When TlSrO6I (P312) is calculated with r²SCAN, the mean atomic volume is 15 A^3/atom.

We ran HSE on MgCaRb2Sb2 (P-4m2) ([001] axis strained uniaxially by +0.5%) and found that its mean atomic volume is 38 A^3/atom.

We ran GGA-PBEsol on TiRu4Mo3 (I4/mmm) and found that its mean atomic volume is 14 A^3/atom.

When wurtzite ZnTe (P63mc) is calculated with r²SCAN, the mean atomic volume is 29 A^3/atom. In the lab, it shows a volume of 27.59 Å³/atom (diffraction).

We ran PET-OMat-S (machine-learned potential) on Pd5Ir (C2/m) and found that its mean atomic volume is 15 A^3/atom.

When Al3Zn5La2 (P-4m2) (pressurized to 3 GPa) is calculated with r²SCAN, the mean atomic volume is 19 A^3/atom.

When Hf (Im-3m) is calculated with rev-vdW-DF2, the mean atomic volume is 22 A^3/atom. As measured, Hf (P63/mmc) has a volume of 22.35 Å³/atom (diffraction).

When Bi2Ba3O7 (I4/mmm) is calculated with GGA-PBEsol, the mean atomic volume is 17 A^3/atom.

We ran rev-vdW-DF2 on Bi7SbTe12 (Pm) and found that its mean atomic volume is 34 A^3/atom.

We ran r²SCAN+D3(BJ) on Ga2Ag2S3Se (R3m) and found that its mean atomic volume is 23 A^3/atom.

When W5Mo4 (C2/m) (under biaxial strain of -1% in the (001) plane) is calculated with EAM (force field), the mean atomic volume is 16 A^3/atom.

We ran HISS on BeCd4STe4 (R3m) and found that its mean atomic volume is 30 A^3/atom.

We ran GGA-PBEsol on Ba4GeTeIBr (P2/m) and found that its mean atomic volume is 40 A^3/atom.

When Ni3Si (Fm-3m) is calculated with GGA-PBEsol, the mean atomic volume is 11 A^3/atom.

We ran r²SCAN on Al4GeSb2Se (I-42m) and found that its mean atomic volume is 27 A^3/atom.

When MgZrO3 (P4mm) is calculated with SevenNet-0 (machine-learned potential), the mean atomic volume is 15 A^3/atom.